## C10H8BrAs3O2 (P2_1/m)
TASK results
average electron effective mass: 3.32 m0

## Ni2InCuSn4 (P-3m1)
DFT-PBEsol results
near-Fermi-level density of states (DOS, window half-width ≈ 0.2 eV): 0.420 states/eV per atom
Hill shear modulus: 40.28 GPa
Young's modulus (Voigt–Reuss–Hill average): 105.0 GPa
elastic stiffness constant C11: 139.2 GPa
elastic stiffness constant C12: 70.15 GPa
elastic stiffness constant C13: 56.54 GPa

## Re2IrNi3Ga2 (P-4m2)
SevenNet-l3i5 (machine-learned potential) results
remark: doubtful: it relaxed to a cell whose proportions differ from the given one's by over 8%; without LO-TO splitting
maximum zone-center phonon frequency (no LO-TO splitting): 229 cm⁻¹

## CrFe2Al (P4/mmm)
PET-OMat-S (machine-learned potential) results
V/N: 11.3 Å3/atom

## Y2CuZn4Ga3 (P-4m2)
PET-OMat-S (machine-learned potential) results
bulk modulus B: 79 GPa

## ε-Ti2N (P42/mnm), -3% uniaxial strain along [001]
r²SCAN+D3(BJ) results
V/N: 11.9 Å3/atom
observed: unstrained Ti2N (P42/mnm): volume 12.37 Å³/atom (diffraction)

## Hf3In2 (R-3m)
SCAN+rVV10 results
V/N: 21.0 Å3/atom

## ZrPtAl (P-62m)
DFT-PBEsol results
remark: doubtful: the average over energy may be far from the value at the Fermi level itself, and can even change the other way
near-Fermi-level density of states (DOS, window half-width ≈ 0.2 eV): 0.587 states/eV per atom

## Au4Cu3In (I4/mmm), +2.4% uniaxial strain along [100]
DFT-HSE06 results
near-Fermi-level density of states (DOS, window half-width ≈ 0.2 eV): 0.233 states/eV per atom

## Ba3Cr2O8 (R-3m)
DFT-HSE06 results
net spin moment: 0.15 μB per atom

## Cd2HgS2Se (Imm2)
DFT (LDA) results
remark: doubtful: it includes the strain energy of another functional's geometry
formation enthalpy: -0.49 eV per atom

## Ti4Cu3 (I4/mmm)
GAM results
V/N: 15.2 Å3/atom